Computed values

Task: estimate the PBEsol result for tetragonal GePtSn2Sr (space group I4mm, no. 107).
Answer: ΔE_f -0.66 eV atom⁻¹

Task: estimate the HSE06 result for orthorhombic Rb2Sb2Sn (space group Ibam, no. 72).
Answer: bulk modulus B 15 GPa

Q: What does PBEsol give for delafossite AgInO2 (space group R-3m)?
A: The volume is 14.7 Å³ per atom.
As measured, it has a volume of 14.63 Å³/atom (diffraction).

Q: What does r²SCAN+D3(BJ) give for monoclinic C10H8N2 (space group P21/c, no. 14)?
A: The theoretical band gap is 3.35 eV.

Q: What does r2SCAN give for Pt3HgIn2 (space group P4/mmm) (+1.5% biaxial strain in the (001) plane)?
A: The volume is 17.8 Å³ per atom.

Q: What does rev-vdW-DF2 give for trigonal MoNb2S2Se4 (space group P3m1, no. 156) (+2.4% uniaxial strain along [11-20], other dimensions held)?
A: The DOS within ~0.2 eV of E_F is 0.621 states/eV per atom, the ΔE vs. the undeformed cell is 5.291 meV/atom and the uniaxial normal stress (compression negative) is 3.488 GPa.

Q: What does GW (G0W0 from r²SCAN) give for orthorhombic As4BGa4P (space group Imm2, no. 44) (+2% biaxial strain in the (100) plane)?
A: The theoretical direct gap E_g,dir is 0.882 eV.

Q: What does SCAN+rVV10 give for Rb2NaNF6 (space group Fm-3m)?
A: The electron effective mass is 1.50 m_0.

Q: What does PBEsol give for cubic GeSb3Zn4 (space group Pm-3m, no. 221) (on the lattice of Au4GeSb3)?
A: The mean NN distance is 2.795 Å and the average nearest-neighbor distance at the 6-coordinate Zn site is 2.795 Å.

Task: estimate the MS-B86bl result for trigonal CuF6InRb (space group P312, no. 149).
Answer: net spin moment 0.11 Bohr magnetons per atom

Q: What does r2SCAN give for Gd2C (space group R-3m) (-3% uniaxial strain along [0001], other dimensions held)?
A: The net spin moment is 5.22 Bohr magnetons per atom.
In experiments on unstrained Gd2C (anti-CdCl2-type layered rhombohedral, R-3m), the saturation moment per atom is 5.2 μB (single crystal, 2 K, vibrating sample magnetometry).

Q: What does SevenNet-0 (machine-learned potential) give for tetragonal CLu5Se4 (space group I4/m, no. 87) (remark: without LO-TO splitting)?
A: The highest-frequency Γ mode without LO–TO splitting is 459 cm^-1.

Q: What does r2SCAN give for monoclinic CuLa3O6 (space group P2/m, no. 10)?
A: The volume is 14.8 Å³ per atom.

Q: What does EAM (force field) give for W8Pt (space group I4/mmm)?
A: The lowest optical phonon frequency at Γ (imaginary shown as negative) is 95.94 cm^-1.

Q: What does LDA give for GeH3Cl (space group Cmc21) (+2% biaxial strain in the (001) plane)?
A: The volume is 13.9 Å³ per atom.

Q: What does PET-MAD-S 1.6 (machine-learned potential) give for trigonal AlGaInSb3 (space group P3m1, no. 156)?
A: The volume is 31.1 Å³ per atom.